Simulation summary

- Li3Ga2 (R-3m): WC calculated bandgap 0.00 eV
- GaBAs2 (R3m), -2.25% biaxial strain in the (0001) plane: PBEsol c44 51.99 GPa, energy difference ΔE with respect to the unstrained lattice 12.99 meV/atom, mean in-plane normal stress in the tension-positive convention -4.795 GPa, polycrystalline Poisson's ratio ν (Hill average) 0.257, longitudinal sound speed in the polycrystalline material 5.808 km/s, polycrystalline transverse sound velocity 3.323 km/s
- β-La: LDA DOS within ~0.4 eV of EF 1.598 states/eV per atom
- alpha-cristobalite SiO₂, at 3 GPa: LDA volume per atom 11.8 Å^3/atom; vs expt.: SiO2 (P41212) at ambient pressure: volume = 14.11 Å³/atom (10 K, diffraction)
- HfTiC (R3m): r2SCAN DOS within ~0.2 eV of EF 0.610 states/eV per atom, average Fermi velocity 3.247 10⁵ m/s, ħω_p (directional average) 3.829 eV, intraband plasma frequency ωp (E ∥ ab) 4.130 eV, c-axis unscreened plasma energy 3.140 eV, mean ρ0 × λ over crystal directions 12.58 10⁻¹⁶ Ω m²
- ordered Mg₀.₅Zn₀.₅S (P-4m2): LDA bulk modulus B 73 GPa
- Ba2HfO4 (I4/mmm): PBEsol GH 62.37 GPa, Young's modulus (Voigt–Reuss–Hill average) 160.1 GPa, c11 251.3 GPa, c12 59.34 GPa, c13 70.63 GPa
- α-GeTe (R3m): PBEsol bulk modulus B 44 GPa; vs expt.: bulk modulus = 36.7 GPa (resonant ultrasound spectroscopy at room temperature)
- TaTiMo₂ (P2/m): MACE-MPA-0 (machine-learned potential) GH 68.03 GPa, Young's modulus (Voigt–Reuss–Hill average) 184.4 GPa, polycrystalline Poisson's ratio ν (Hill average) 0.355, longitudinal sound speed in the polycrystalline material 5.335 km/s, polycrystalline transverse sound velocity 2.527 km/s, Debye temperature (elastic) 333.2 K
- rock-salt YS (Fm-3m), +0.8% (001) biaxial strain: PBEsol ab-plane electron-phonon resistivity at 300 K 22.05 uOhm cm, c-axis resistivity due to electron-phonon scattering at 300 K 19.98 uOhm cm, λep 0.641, electron mean free path λ (300 K) 4.745 nm
- BaBi₃ (Pm-3m): LDA bulk modulus B 50 GPa
- InGa₂P₃ (I-4m2): PBEsol me* 0.10 mₑ
- γ-TiAl: LDA DOS within ~0.2 eV of EF 0.910 states/eV per atom, average Fermi velocity 3.671 10⁵ m/s, ħω_p (directional average) 5.007 eV, intraband plasma frequency ωp (E ∥ ab) 5.179 eV, c-axis unscreened plasma energy 4.642 eV, mean ρ0 × λ over crystal directions 8.401 10⁻¹⁶ Ω m²
- RuCuAl (I4mm): PET-OMat-S (machine-learned potential) GH 51.55 GPa, Young's modulus (Voigt–Reuss–Hill average) 139.9 GPa, c11 181.1 GPa, c12 152.9 GPa, c13 149.6 GPa, c33 199.1 GPa
- A15 V₃Si (Pm-3n): PBE+rVV10L DOS within ~0.2 eV of EF 1.506 states/eV per atom
- CuAl3 (I4/mmm): PBEsol c13 57.48 GPa, c33 186.4 GPa, c44 24.78 GPa, polycrystalline Poisson's ratio ν (Hill average) 0.341, longitudinal sound speed in the polycrystalline material 6.061 km/s, polycrystalline transverse sound velocity 2.977 km/s
- MgCN₂ (R-3m): LDA (remark: without LO-TO splitting) ω_max(Γ) 2184 1/cm
- NaNCO (R3m): PBEsol (remark: without LO-TO splitting) ω_max(Γ) 2282 1/cm
- AlBNP (P3m1), -0.5% [1-100] uniaxial strain: PBEsol wavenumber of the lowest-lying optical phonon at the Brillouin zone centre (negative if imaginary) 178.1 1/cm
- zinc-blende GaAs (F-43m), +1.2% uniaxial strain along [110]: GW (G0W0 from PBE) calculated bandgap 1.11 eV; vs expt.: unstrained GaAs (cubic, F-43m): band gap = 1.35 eV
- SnCu2Sb (P-6m2): PBEsol bulk resistivity at room temperature 8.9 uOhm cm
- L12 Pd₃Pt: PBE (remark: doubtful) DOS within ~0.4 eV of EF 1.623 states/eV per atom
- NiB (Cmcm), -0.8% (100) biaxial strain: PBEsol maximum first-shell B–neighbour separation r_max 1.775 Å, lattice strain perpendicular to the (100) planes 0.979 %
- lonsdaleite Si, (10-10) in-plane biaxial strain of +3%, no out-of-plane cell relaxation: PET-OMat-S (machine-learned potential) energy difference ΔE with respect to the unstrained lattice 23.10 meV/atom, mean in-plane normal stress in the tension-positive convention 5.651 GPa